First-principles data

DFT (PBEsol) run on Ga2Se3 (space group R-3c), on the lattice of Ga2S3 finished: average nearest-neighbor distance = 2.383 Å, average nearest-neighbor distance at the 4-coordinate Se site = 2.455 Å
DFT (PBE) run on CrFeO3 (space group R3c) finished: lattice parameter a = 5.017 Å, lattice constant c = 13.62 Å, calculated density = 5.230 g/cm3, average nearest-neighbor distance = 1.949 Å; vs experiment: CrFeO3 (R-3c): density = 5 g/cm³
PET-MAD-S 1.6 (machine-learned potential) run on PbHgZn6S8 (space group P3m1) finished: lowest zone-centre optic mode frequency (negative when imaginary) = -32.71 1/cm
PET-OMAD-S (machine-learned potential) run on cubic Na3Sb (space group Fm-3m) finished: K0 = 22 GPa
rigid-ion Morse (force field) run on Sr2ZrSnO6 (space group Pmm2) (remark: doubtful) finished: shear modulus (VRH average) = 97.43 GPa, E_VRH = 245.0 GPa, isotropic Poisson ratio (VRH) = 0.257, vL (polycrystal) = 7.217 km s⁻¹, vt (polycrystal) = 4.125 km s⁻¹, ΘD (elastic) = 566.8 K
DFT (PBEsol) run on Mo4AlC3 (space group P63/mmc), -3% uniaxial strain along [11-20] finished: atomic volume = 11.6 Å³ per atom
r2SCAN+D3(BJ) run on GaSe (space group P-6m2) finished: calculated minimum vertical band gap = 1.456 eV; vs experiment: smallest direct gap = 2.02 eV (2H epsilon layered hexagonal, 300 K, optical absorption)
DFT (PBEsol) run on ScBi2GaO6 (space group R3) finished: atomic volume = 12.8 Å³ per atom
DFT (PBE) run on CaZrO3 (space group Cm) finished: atomic volume = 13.4 Å³ per atom; vs experiment: CaZrO3 (Pm-3m): volume = 12.99 Å³/atom (diffraction)
r2SCAN meta-GGA run on Mn5Pd (space group P-3m1) finished: D(E) averaged from about 0.4 eV below to about 0.4 eV above EF = 1.275 states/eV per atom
r2SCAN+rVV10 run on SnGeSb2Te5 (space group R3m), -2.4% equibiaxial strain in (0001) finished: total energy per atom referenced to zero strain = 9.288 meV atom⁻¹, average in-plane stress (σxx + σyy)/2 (tensile > 0) = -1.872 GPa
PBE+D4 run on antifluorite Li2Te finished: calculated minimum vertical band gap = 3.258 eV
DFT (PBE) run on DyCoTl (space group Pnma) finished: atomic volume = 21.0 Å³ per atom
SCAN run on AuBiSeTe (space group R3m) (remark: doubtful) finished: D(E) averaged from about 0.2 eV below to about 0.2 eV above EF = 0.042 states/eV per atom
DFT (PBE) run on CdBiS2Cl, isolated sheet finished: calculated minimum vertical band gap = 1.315 eV
SCAN run on W2CrOsO12 (space group Imm2) finished: calculated band gap Eg = 0.00 eV
PET-MAD-S 1.6 (machine-learned potential) run on Sn2Si4C5Ge (space group P3m1) (remark: doubtful: it includes the strain energy of another functional's geometry) finished: ΔEf = 0.17 eV per atom
r2SCAN meta-GGA run on Sc2Se3 (space group Pnma), -2% equibiaxial strain in (100) finished: atomic volume = 20.8 Å³ per atom
r2SCAN meta-GGA run on TaNbO5 (space group Pmc2_1), +3% (010) biaxial strain, out-of-plane dimension fixed finished: average nearest-neighbor distance = 1.858 Å, minimum first-shell coordination distance d_min of O = 1.793 Å, first-shell O bond distance (max.) = 1.937 Å
DFT (PBE) run on Ge2HfN4 (space group R3m) finished: atomic volume = 11.6 Å³ per atom
r2SCAN meta-GGA run on CsLiNb2O6 (space group R3) finished: calculated minimum vertical band gap = 4.390 eV
revPBE run on Zr2V (space group P-6m2), on the lattice of Ti2V finished: D(E) averaged from about 0.2 eV below to about 0.2 eV above EF = 1.085 states/eV per atom, mean magnitude of the group velocity on the Fermi surface = 3.101 10⁵ m/s
DFT (PBE) run on Ta3Ga2 (space group P4/mbm) finished: atomic volume = 16.8 Å³ per atom
SevenNet-l3i5 (machine-learned potential) run on Pb3ZrSn2O9 (space group P4/mmm) finished: lowest zone-centre optic mode frequency (negative when imaginary) = -113.9 1/cm